DFT results

Cd4SSeTe2 [Pm] (-2.4% biaxial strain in the (001) plane) was studied in PET-OMAD-S (machine-learned potential), where its volume equals 29.5 Å³/atom.
Within rSCAN, AuAg [P63/mmc] is found to have a density of states within about 0.2 eV of the Fermi level of 0.260 states/eV per atom.
Within PBE+D3(BJ), Na₂O [Pnma] (+3% uniaxial strain along [100]) (remark: doubtful: it includes the strain energy of another functional's geometry) is found to have an energy relative to the unstrained cell of 5.639 meV/atom.
AlAs [Fm3̄m] (on the lattice of SnAs) was studied in r2SCAN, where its density of states within about 0.2 eV of the Fermi level equals 0.570 states/eV per atom and its mean Fermi velocity equals 6.547 10⁵ m/s.
Within AM05, rock-salt CV is found to have a volume of 8.7 Å³/atom. As measured, it has a volume of 9.14 Å³/atom (diffraction).
S₂Se₈Sn₃V₂ [P3m1] was studied in PBE (remark: doubtful: it includes the strain energy of another functional's geometry), where its energy of formation equals -0.38 eV/atom.
GaO₄P [C222₁] (+1.6% uniaxial strain along [010], other dimensions held) was studied in LDA, where its mean electron mass equals 0.55 m_e.
CrO₃RbSr [Cmce] was studied in PBE+U, where its volume equals 17.5 Å³/atom.